r2SCAN meta-GGA predicts that In2S6Zn3 in P2/m, No. 10 has a net spin moment of 0.0 μB per atom.
Experimentally, HfPbS3 (Pnma) has a volume of 23.40 Å³/atom (diffraction). r2SCAN+rVV10 gives HfPbS3 in Pnma, No. 62 an atomic volume of 23 A^3/atom.